InSbGeTe4 (No. 160)
functional: rev-vdW-DF2
volume per atom: 30 A^3/atom

GaInAlScO6 (No. 146)
functional: PBEsol
volume per atom: 11 A^3/atom

Cu2CaAs2 (No. 164)
functional: r2SCAN
volume per atom: 19 A^3/atom

SnKF3 (No. 148)
functional: HSE06
volume per atom: 20 A^3/atom
measured: SnKF3 (P-1): volume = 19.00 Å³/atom (293 K, diffraction)

MgPb2S3 (P-3m1)
functional: r2SCAN
volume per atom: 24 A^3/atom

Mn2AuC (R-3m)
functional: MACE-MPA-0 (machine-learned potential)
volume per atom: 12 A^3/atom

Pt2Ni3Sn4 (P3m1)
functional: r2SCAN
volume per atom: 17 A^3/atom

Al4InAsP4 (No. 44)
functional: r2SCAN
volume per atom: 22 A^3/atom

ordered GaP0.5Sb0.5 (No. 8)
functional: r2SCAN
volume per atom: 24 A^3/atom

InFe7N2 (No. 225)
functional: BEEF-vdW
volume per atom: 12 A^3/atom

Nb4Sr5O15 (No. 164)
functional: HSE06
volume per atom: 13 A^3/atom
measured: Nb4Sr5O15 (P-3c1): volume = 13.30 Å³/atom (293 K, diffraction)

Sc3AsTe2 (No. 15)
functional: PET-OMAD-S (machine-learned potential)
volume per atom: 23 A^3/atom

SrC2 (No. 12)
functional: PBEsol
volume per atom: 19 A^3/atom
measured: SrC2 (I4/mmm): volume = 19.09 Å³/atom (diffraction)

Li3NaC4N4 (No. 6)
functional: r2SCAN
remark: doubtful: the cell isn't fully relaxed
volume per atom: 19 A^3/atom

Ir3Ni4 (I4/mmm)
functional: r2SCAN
volume per atom: 12 A^3/atom

BiGaTi3Zr3Sb (No. 174)
functional: r2SCAN
volume per atom: 20 A^3/atom

Co2Mo (No. 63)
functional: SevenNet-l3i5 (machine-learned potential)
volume per atom: 12 A^3/atom

NiCuTi4 (No. 123)
functional: EAM (force field)
remark: doubtful: it relaxed to a cell whose proportions differ from the given one's by over 8%
volume per atom: 16 A^3/atom

Al4Sc3Y (No. 229)
functional: r2SCAN
volume per atom: 20 A^3/atom

BaAs3 (No. 14)
functional: MACE-MPA-0 (machine-learned potential)
volume per atom: 30 A^3/atom

ScSi (No. 11)
functional: PBEsol
volume per atom: 18 A^3/atom

ZrPt4S5Se5 (Cm)
functional: SevenNet-l3i5+D3(BJ) (machine-learned potential)
volume per atom: 20 A^3/atom

CuRbCl3 (No. 139)
functional: r2SCAN
volume per atom: 24 A^3/atom
measured: CuRbCl3 (Pbcn): volume = 25.63 Å³/atom (diffraction)

BaCo2B2 (I4/mmm)
functional: PBEsol
volume per atom: 15 A^3/atom

BaSrLa8Mg2 (I4/mmm)
functional: r2SCAN
volume per atom: 38 A^3/atom

In2S3 (No. 11)
functional: PBEsol
volume per atom: 23 A^3/atom
measured: In2S3 (R-3c): volume = 21.83 Å³/atom (diffraction)

Ti4VGa5 (P4/mmm)
functional: r2SCAN
volume per atom: 15 A^3/atom

Bi2Sb4O8BrCl (No. 139)
functional: TPSS
volume per atom: 17 A^3/atom

Ga2Co (No. 225)
functional: PET-OMat-S (machine-learned potential)
volume per atom: 15 A^3/atom

NbSc2Si2 (No. 127)
functional: PBEsol
volume per atom: 17 A^3/atom

GaCuTe2 (No. 156)
functional: rev-vdW-DF2
volume per atom: 29 A^3/atom

hexagonal MgB2
functional: OFR2
volume per atom: 10 A^3/atom
measured: volume = 9.68 Å³/atom (diffraction)